hexagonal YZn2Al3 in P6/mmm by PET-OMAD-S (machine-learned potential) => incompressibility 80 GPa
tetragonal BaSr3Ti4O12 in P4/mmm by DFT-r2SCAN => lattice parameter a 3.929 Å, c 15.72 Å, theoretical density 5.363 g/cc, average nearest-neighbor distance ⟨d_NN⟩ 2.119 Å
La2Pd2SiAs in P-6m2 by DFT-HSE06 (remark: doubtful: it includes the strain energy of another functional's geometry) => heat of formation -1.28 eV atom⁻¹
monoclinic In2B2PSbAs2 in Pm by DFT-r2SCAN (remark: doubtful: the k-mesh, or the interpolation on it, may be too coarse; without LO-TO splitting) => highest optical phonon frequency at Γ 603 1/cm
trigonal TiPt2Se6 in P-3m1, at 8 GPa by rVV10 => min. optical phonon freq. at Γ (imag. as negative) 43.29 1/cm
KClF6 in R-3 by DFT-r2SCAN => harmonic mean of the directional hole effective masses 4.074 mₑ
cubic HgO2 (mercury peroxide) in Pa-3 by DFT-r2SCAN => theoretical density 9.343 g/cc, average nearest-neighbor distance ⟨d_NN⟩ 1.773 Å, lattice parameter a 5.489 Å, mean distance between the mercury site and the 6 closest atoms 2.398 Å
CdHgZn5Te7 in R3m by DFT-PBEsol => harmonic mean of the directional hole effective masses 0.173 mₑ
tetragonal Sc2CdSi2 in P4/mbm by DFT-HSE06 => density of states within about 0.2 eV of the Fermi energy 0.277 states/eV per atom
tetragonal Ga2AlBSb4 in P-42m by DFT-HSE06 => heat of formation -0.01 eV atom⁻¹
cubic ZrRhBi in F-43m, +1% biaxial strain in the (001) plane by optB88-vdW => E_strain 2.706 meV atom⁻¹, direction-averaged in-plane stress σ_ip (positive for tension) 1.957 GPa
rhombohedral CdSe (cadmium selenide) in R3m by DFT-PBEsol => cell volume per atom 28.1 Å³/atom [experiment: CdSe (P63mc): volume = 28.05 Å³/atom (diffraction)]
cubic K3VSe4 in I-43m, on the lattice of Tl3VSe4 by DFT-HSE06 => average nearest-neighbor distance ⟨d_NN⟩ 2.626 Å, mean distance between the potassium site and the 4 closest atoms 3.214 Å
Sn3S2Se4 in P-3m1 by r²SCAN+D3(BJ) => min. optical phonon freq. at Γ (imag. as negative) 19.12 1/cm
tetragonal Sc3InN4 in P4/mmm, +1% uniaxial strain along [001] by MACE-MPA-0 (machine-learned potential) => cell volume per atom 12.0 Å³/atom
PtCoO2 delafossite by DFT-r2SCAN => density of states within about 0.2 eV of the Fermi energy 0.118 states/eV per atom, ħω_p (directional average) 4.829 eV, in-plane Drude plasma frequency 5.914 eV, direction-averaged resistivity scaling figure of merit (ρ_0λ) 22.22 10⁻¹⁶ Ω m², ρ_0λ within the basal plane 14.82 10⁻¹⁶ Ω m²
TaNbCr4 in F-43m by MS-B86bl => cell volume per atom 13.5 Å³/atom
tetragonal Ni4NbV3 in I4/mmm by DFT-HSE06 (remark: without LO-TO splitting) => highest optical phonon frequency at Γ 336 1/cm
orthorhombic HfSi2C3 in Pmm2 by DFT (LDA) (remark: doubtful: it includes the strain energy of another functional's geometry) => heat of formation -0.03 eV atom⁻¹
tetragonal Be2SnGeAs4 in I-4, +1% biaxial strain in the (001) plane by PET-OMat-S (machine-learned potential) => min. optical phonon freq. at Γ (imag. as negative) 85.86 1/cm
rhombohedral In5PBi2Sb2 in R3m, on the lattice of Ga5PBi2Sb2 by DFT-HSE06 => density of states within about 0.2 eV of the Fermi energy 0.024 states/eV per atom
tetragonal Sc3ZrSn2 in P-4m2 by DFT-PBEsol => cell volume per atom 22.9 Å³/atom
trigonal Y2Se2Te in P-3m1, on the lattice of Y2S2Te by DFT-PBEsol (remark: without LO-TO splitting) => highest optical phonon frequency at Γ 224 1/cm
cubic Zn3Y in Pm-3m by DFT-r2SCAN => cell volume per atom 19.0 Å³/atom [experiment: Zn3Y (Pnma): volume = 18.62 Å³/atom (diffraction)]